DFT results

We ran r2SCAN meta-GGA on cubic Mg2Sn and found that its dE_g/dP is 38.3 meV/GPa, its calculated dE_g/d ln V is -1.77 eV and its B is 46.1 GPa. When Mg2Sn (Fm-3m) is measured, the bulk modulus is 41.3 GPa (single crystal, from measured single-crystal elastic constants).
When Na2CaP4O12 (P4/nbm) is calculated with r2SCAN meta-GGA, the dE_g/dP is 48.4 meV/GPa, the calculated dE_g/d ln V is -3.31 eV, the calculated dE_g^dir/d ln V is -3.31 eV and the B is 68.4 GPa.
We ran r2SCAN+U on NiRhF6 (R-3, No. 148) and found that its dE_g/dP is -8.3 meV/GPa, its calculated dE_g/d ln V is 0.35 eV, its calculated dE_g^dir/d ln V is 0.38 eV, its logarithmic volume derivative of the magnetic moment is -0.01 and its B is 42.4 GPa.
When CaAsP (Cc, No. 9) is calculated with r2SCAN meta-GGA, the dE_g/dP is -44.1 meV/GPa, the calculated dE_g/d ln V is 1.85 eV, the calculated dE_g^dir/d ln V is 0.89 eV and the B is 41.9 GPa.
When Ru2Sb3As (Pm) is calculated with r2SCAN meta-GGA, the dE_g/dP is -1.9 meV/GPa, the calculated dE_g/d ln V is 0.25 eV, the calculated dE_g^dir/d ln V is -0.82 eV and the B is 130 GPa.
We ran r2SCAN meta-GGA on Ba3Sc2O5F2 (I4/mmm, No. 139) and found that its dE_g/dP is -9.2 meV/GPa, its calculated dE_g/d ln V is 0.91 eV, its calculated dE_g^dir/d ln V is 1.68 eV and its B is 98.5 GPa.
We ran r2SCAN meta-GGA on SrCaLaSbO6 (Pc) and found that its dE_g/dP is 62.6 meV/GPa, its calculated dE_g/d ln V is -8.26 eV, its calculated dE_g^dir/d ln V is -8.25 eV and its B is 132 GPa.
When BaMn2V2O8 (I4_1/acd, No. 142) is calculated with r2SCAN+U, the dE_g/dP is -48.8 meV/GPa, the calculated dE_g/d ln V is 4.15 eV, the calculated dE_g^dir/d ln V is 4.22 eV, the logarithmic volume derivative of the magnetic moment is 0.12 and the B is 85.0 GPa.
When C9H14Br5Cu2N (P-1, No. 2) is calculated with r2SCAN+rVV10, the dE_g/dP is -80.9 meV/GPa, the calculated dE_g/d ln V is 1.01 eV, the calculated dE_g^dir/d ln V is 0.82 eV, the logarithmic volume derivative of the magnetic moment is 0.35 and the B is 12.5 GPa.
We ran r2SCAN+U on Ba2LaMoO6 (C2/m, No. 12) and found that its dE_g/dP is -9.5 meV/GPa, its calculated dE_g/d ln V is 1.21 eV, its calculated dE_g^dir/d ln V is 0.94 eV, its logarithmic volume derivative of the magnetic moment is 0.34 and its B is 128 GPa.
When Gd2O2(CN2) (P-3m1, No. 164) is calculated with r2SCAN meta-GGA, the dE_g/dP is 39.9 meV/GPa, the calculated dE_g/d ln V is -4.93 eV, the logarithmic volume derivative of the magnetic moment is 0.02 and the B is 124 GPa.
When TaBr2F2 (Immm, No. 71) is calculated with r2SCAN+rVV10, the dE_g/dP is -47.9 meV/GPa, the calculated dE_g/d ln V is 0.81 eV, the calculated dE_g^dir/d ln V is 0.29 eV and the B is 17.0 GPa.
We ran r2SCAN meta-GGA on AlN (R3m, No. 160) and found that its dE_g/dP is 6.3 meV/GPa, its calculated dE_g/d ln V is -1.32 eV, its calculated dE_g^dir/d ln V is -9.20 eV and its B is 211 GPa. In experiments on AlN (hexagonal, P63mc), the bulk modulus is 207.9 GPa. In experiments on AlN (wurtzite, P63mc), the pressure slope of the gap is 49 meV/GPa.
When SnGe3O8 (Immm) is calculated with r2SCAN meta-GGA, the dE_g/dP is 49.1 meV/GPa, the calculated dE_g/d ln V is -11.2 eV, the calculated dE_g^dir/d ln V is -11.2 eV and the B is 228 GPa.
We ran r2SCAN meta-GGA on TiTe3O8 (Ia-3) and found that its dE_g/dP is -7.7 meV/GPa, its calculated dE_g/d ln V is 0.30 eV, its calculated dE_g^dir/d ln V is 0.36 eV and its B is 38.9 GPa.
When Ba3(BO3)(PO4) (P6_3mc, No. 186) is calculated with r2SCAN meta-GGA, the dE_g/dP is 25.0 meV/GPa, the calculated dE_g/d ln V is -1.73 eV, the calculated dE_g^dir/d ln V is -1.73 eV and the B is 69.4 GPa.